DFT results

Crystal & Space group & System & Functional & Remark & Theoretical band-gap energy [eV] & expt. \\
\hline
TiReSn$_2$S$_8$ & #12 & on the lattice of ZrReSn2S8 & HSE06 hybrid DFT & - & 0.00 & - \\
GaAlB2P4 & Amm2 & - & r2SCAN meta-GGA & - & 0.99 & - \\
Ti2Rh & I4/mmm & +1% biaxial strain in the (100) plane & r2SCAN+D3(BJ)-ATM & - & 0.00 & unstrained Ti2Rh (phase not stated): band gap 0 eV (a metal, no gap) \\
VFe & #15 & - & r2SCAN meta-GGA & doubtful & 0.00 & - \\
Sr$_2$CdSb$_2$ & #36 & - & DD-r2SCANH+SOC & - & 1.29 & - \\
Mg$_5$S$_3$SeTe & #44 & +4.5% shear strain between [100] and [010] & HSE06 hybrid DFT & - & 2.53 & - \\
RuAl$_3$ & #15 & - & HSE06 hybrid DFT & - & 0.00 & - \\
LiNbO3-type lithium tantalate & - & +4.5% biaxial strain in the (0001) plane & mBJ & - & 4.88 & unstrained LiTaO3 (R3c): band gap 4.5 eV (UV absorption edge) \\